Computed values

Calculations on 4H-SiC with GW (G0W0@PBEsol) yield a theoretical direct gap Eg,dir of 4.284 eV. In experiments on SiC (3C, F-43m), the smallest direct gap is 6.0 eV (298 K).

Calculations on Ba3Ti2PbO9 [Amm2] with PBEsol yield a theoretical direct gap Eg,dir of 1.657 eV.

With r²SCAN, we obtain for MgGe2PbO5 [P3m1] (remark: doubtful: the gap is so narrow that the bands may be crossed or inverted) a theoretical direct gap Eg,dir of 0.185 eV.

Calculations on SiO2 [P6222] (+1% uniaxial strain along [0001]) with HSE06@PBE yield a theoretical direct gap Eg,dir of 7.678 eV. In experiments on unstrained SiO2 (P42/mnm), the optical gap is 8.75 eV (single crystal, 290 K, optical absorption threshold).

With r²SCAN, we obtain for Rb6ClBr5 [C2/m] a theoretical direct gap Eg,dir of 4.939 eV.

Calculations on Mg2SiO4 [I4/mmm] with HSE06@PBE yield a theoretical direct gap Eg,dir of 5.975 eV. As measured, Mg2SiO4 (forsterite, Pnma) has a band gap of 8.7 eV (300 K, normal-incidence specular reflectance).

Calculations on TaVO5 [Pm] (on the lattice of TaNbO5) with PBE yield a theoretical direct gap Eg,dir of 0.946 eV.

With GW (G0W0@PBE), we obtain for cubic perovskite NaTaO3 (-1.5% uniaxial strain along [001]) a theoretical direct gap Eg,dir of 4.260 eV. Experimentally, unstrained NaTaO3 (orthorhombic perovskite, Pnma) has a band gap of 4.0 eV.

With LDA, we obtain for GeSi2N4 [P2_1/m] a theoretical direct gap Eg,dir of 3.767 eV.

Calculations on wurtzite AgBr [P63mc] with GLLB-SC yield a theoretical direct gap Eg,dir of 2.512 eV. As measured, AgBr (phase not stated) has a smallest direct gap of 4.44 eV (4.2 K, exciton peak plus binding energy, optical absorption).

With GW (G0W0@PBE), we obtain for cubic perovskite BaTiO3 a theoretical direct gap Eg,dir of 3.203 eV. As measured, BaTiO3 (Pm-3m) has a band gap of 3.41 eV (thermal gap from high-temperature equilibrium conductivity (above 600 C), conductivity minimum vs PO2).

Calculations on Cd4SnGeSi2N8 [P1] (on the lattice of Zn4SnGeSi2N8) with HSE06@PBE yield a theoretical direct gap Eg,dir of 2.997 eV.

With PBE, we obtain for wurtzite AlSb [P6_3mc] (-1% biaxial strain in the (11-20) plane) a theoretical direct gap Eg,dir of 0.920 eV. In experiments on unstrained AlSb (phase not stated), the smallest direct gap is 2.3 eV (0 K, at zone centre).

Calculations on GeSiO4 [I4_1md] (+1% uniaxial strain along [110]) with r2SCAN+D3(BJ) yield a theoretical direct gap Eg,dir of 3.776 eV.

Calculations on In2GaAl5N8 [P3m1] (+1.6% biaxial strain in the (0001) plane, other dimensions held) with HSE06@PBE yield a theoretical direct gap Eg,dir of 2.017 eV.

With HSE06@PBE, we obtain for Zn2HfSnO6 [R3] (+2% biaxial strain in the (0001) plane) a theoretical direct gap Eg,dir of 4.358 eV.

Calculations on Cs2Pb2Cl3IBr2 [Pmm2] (-1% biaxial strain in the (001) plane) with PBE yield a theoretical direct gap Eg,dir of 1.658 eV.

Calculations on Zn5Ge3O8 [Cm] with PBE0@PBE yield a theoretical direct gap Eg,dir of 1.865 eV.

With rev-vdW-DF2, we obtain for NiPSe3 [R3] (-1.5% biaxial strain in the (0001) plane) a theoretical direct gap Eg,dir of 0.255 eV. When unstrained NiPSe3 (C2/m) is measured, the optical gap is 1.2 eV.

With PBE, we obtain for La2GaScO6 [R-3] (on the lattice of La2GaAlO6) a theoretical direct gap Eg,dir of 4.705 eV.

With HSE06@PBE, we obtain for hexagonal La2O3 (+3% uniaxial strain along [11-20], other dimensions held) a theoretical direct gap Eg,dir of 5.834 eV. Measurements on La2O3 (C-form, Ia-3) find an optical gap of 5.6 eV (film, onset of strong absorption, UV absorption edge).

With HSE06@PBE, we obtain for In3AlP3As [R3m] a theoretical direct gap Eg,dir of 1.408 eV.

With PBE0@PBE, we obtain for Li5BiO [F-43m] a theoretical direct gap Eg,dir of 1.322 eV.

With HSE06@PBE, we obtain for Ba3SrTa2O9 [P-3m1] (-4.5% biaxial strain in the (0001) plane) a theoretical direct gap Eg,dir of 5.053 eV.